Computed values

When Au(SeO3)Br (P-1) is calculated with r2SCAN+rVV10, the volume is 18.3 Å³ per atom.
When CdCo2Lu3 (No. 123) is calculated with r²SCAN, the volume is 19.9 Å³ per atom.
We ran vdW-DF-cx on Sb3AsS6 (No. 26) and found that its volume is 23.0 Å³ per atom.
When Be7Cd16MgO24 (No. 6) is calculated with r2SCANh, the volume is 12.3 Å³ per atom.
We ran r²SCAN on CaMgTi2O6 (P42mc) and found that its volume is 10.6 Å³ per atom.
We ran optB86b-vdW on CdBa2As2 (No. 36) and found that its volume is 32.1 Å³ per atom. In the lab, it shows a volume of 32.18 Å³/atom (150 K, diffraction).
When SnHgAg2S4 (No. 121) is calculated with HSE, the volume is 24.9 Å³ per atom.
When NbZrN2 (No. 123) is calculated with r²SCAN, the volume is 11.4 Å³ per atom.
We ran r²SCAN on AlMg2AgTe4 (No. 121) and found that its volume is 32.3 Å³ per atom.
We ran r2SCAN+rVV10 on Au3Pt2 (No. 166) and found that its volume is 16.3 Å³ per atom.
We ran r²SCAN on PbBe2Zr2 (No. 127) and found that its volume is 17.1 Å³ per atom.
We ran r2SCAN+rVV10 on Al3IrBa (No. 74) and found that its volume is 22.1 Å³ per atom.